Computed values

compound & space group & method & result & expt. \\
\hline
RaCa2Bi2 & Pnma & HSE & theoretical band gap E$_g$ 1.2 eV & - \\
Ba2AgWO6 & C2/m & r²SCAN & atomic volume 15 Å³ per atom & - \\
Cd$_3$Sb$_2$ & P$\bar{1}$, #2 & r2SCAN+rVV10 & heat of formation -0.1 eV/atom & Cd3Sb2 (phase not stated): formation enthalpy -4 kcal/mol \\
Cs$_2$Cd$_6$Te$_7$ & R$\bar{3}$, #148 & a learned potential, which relaxed it where DFT didn't & MLFF-relaxed volume 35.16 Å³ per atom; formation energy (MLIP relaxation, no DFT) -0.556 eV/atom; energy above the hull after geometry optimization with a machine-learning force field alone 164 meV per atom & - \\
WCoB & Pnma & r²SCAN & heat of formation -0.4 eV/atom & - \\
La$_3$SbO$_4$Cl$_4$ & Pmm2, #25 & HSE & atomic volume 19 Å³ per atom & - \\
MgF$_2$·4H$_2$O & I4/m, #87 & r2SCAN+D3 & crystal density 1.76 g/cm³; formation energy ΔE$_{cp}$ relative to the most competing phases 49 meV per atom & - \\
TaSCl & R3m, #160 & r²SCAN & theoretical band gap E$_g$ 0.7 eV & - \\
Ba3V2O8 & R-3m & r2SCANh & heat of formation -3.2 eV/atom & - \\
Ag3SbS4 & I-42m & r²SCAN & atomic volume 24 Å³ per atom & - \\
LaIrBeH & P4/nmm, #129 & r²SCAN & G-modulus 21 GPa; Young's modulus of elasticity 58 GPa & - \\
TiMo3BeB & Aem2 & r²SCAN & heat of formation -0.3 eV/atom & - \\
Li$_2$BeH$_4$ & R$\bar{3}$, #148 & r²SCAN & atomic volume 13 Å³ per atom & Li2BeH4 (P21/c): volume 8.76 Å³/atom (293 K, diffraction) \\
Pb$_3$Bi & Pmm2, #25 & r²SCAN & heat of formation 0.0 eV/atom & - \\
MgIn2Te4 & R-3m & HSE & theoretical band gap E$_g$ 0.9 eV & - \\
MnSbO$_2$(OH) & Cc, #9 & r2SCAN+U & maximum altermagnetic splitting ΔE$_{max}$ 0.23 eV; mean altermagnetic spin-splitting energy ⟨ΔE⟩ 0.047 eV; energy of the lowest non-altermagnetic order relative to the lowest altermagnetic order 6.2 meV per magnetic atom & - \\